{"formula": "Ir2 Rh1 V1", "sg": "P4/mmm", "xc": "DFT-PBEsol", "cell volume per atom [Å³ per atom]": 13.5}
{"formula": "inverse Heusler Fe2CoSi", "sg": "F-43m", "xc": "DFT-PBEsol", "cell volume per atom [Å³ per atom]": 10.6}
{"formula": "L10 MnPd", "sg": "P4/mmm", "xc": "HSEsol", "calculated VBM–CBM gap [eV]": 0.00}
{"formula": "Ir1 Ni3 Zr2", "sg": "R-3m", "xc": "DFT-PBEsol", "single-crystal elastic constant C33 [GPa]": 337.3, "single-crystal elastic constant C44 [GPa]": 99.73, "Voigt-Reuss-Hill Poisson ratio ν_VRH": 0.303, "longitudinal sound velocity vl (polycrystalline) [km s⁻¹]": 5.595, "shear sound speed (polycrystalline) [km s⁻¹]": 2.976, "Debye temperature derived from elastic moduli [K]": 408.4}
{"formula": "ordered Ga0.4Al0.6P", "sg": "R3m", "case": "under 4 GPa pressure", "xc": "DFT-r2SCAN", "cell volume per atom [Å³ per atom]": 19.6}
{"formula": "C3 I1 N1", "sg": "P21/m", "case": "under 6 GPa pressure", "xc": "r2SCAN+D3(BJ)", "lowest optical phonon frequency at Γ (imaginary shown as negative) [cm-1]": 65.28}
{"formula": "F5 Sr1 Zn1", "sg": "C2/c", "xc": "DFT-HSE06", "electronic density of states near the Fermi level (within about 0.4 eV) [states/eV per atom]": 0.357}
{"formula": "Ag2 O7 P2", "sg": "C2/m", "xc": "DFT-r2SCAN", "shortest bond length from O to its first coordination sphere [angstrom]": 1.510, "longest O–neighbour distance in the first coordination sphere [angstrom]": 1.583}
{"formula": "Sn1 Y2 Zn6", "sg": "P-3m1", "xc": "DFT-HSE06", "calculated VBM–CBM gap [eV]": 0.00}
{"formula": "Ag2 Cd1 S4 Si1", "sg": "Pmn21", "case": "under biaxial strain of +0.8% in the (010) plane", "xc": "PET-OMAD-S+D3(BJ) (machine-learned potential)", "cell volume per atom [Å³ per atom]": 20.9}
{"formula": "Mg2 O4 Si1", "sg": "P-3m1", "case": "ε_[1-100] = -2.4%, uniaxial", "xc": "DFT-r2SCAN", "cell volume per atom [Å³ per atom]": 10.3, "lab value": "unstrained Mg2 O4 Si1 (Pnma): volume = 10.37 Å³/atom (diffraction)"}
{"formula": "Sc3Se2S2", "sg": "C2/m", "case": "+3% biaxial strain in the (001) plane", "xc": "DFT-r2SCAN", "lowest optical phonon frequency at Γ (imaginary shown as negative) [cm-1]": 100.6}
{"formula": "Bi1 Pd3", "sg": "Pmmn", "xc": "r2SCAN-L", "electronic density of states near the Fermi level (within about 0.2 eV) [states/eV per atom]": 0.511}
{"formula": "As3 P1", "sg": "P-1", "xc": "rVV10", "cell volume per atom [Å³ per atom]": 23.7}
{"formula": "Hg3 S2 Se1", "sg": "Pmn21", "xc": "Stillinger-Weber (force field)", "cell volume per atom [Å³ per atom]": 26.1}
{"formula": "ordered Sc2In0.5Al0.5", "sg": "P-6m2", "case": "+4.5% shear deformation between [0001] and [1-100]", "xc": "PET-MAD-S 1.6 (machine-learned potential)", "total energy per atom referenced to zero strain [meV/atom]": 5.654, "τ [GPa]": 1.845}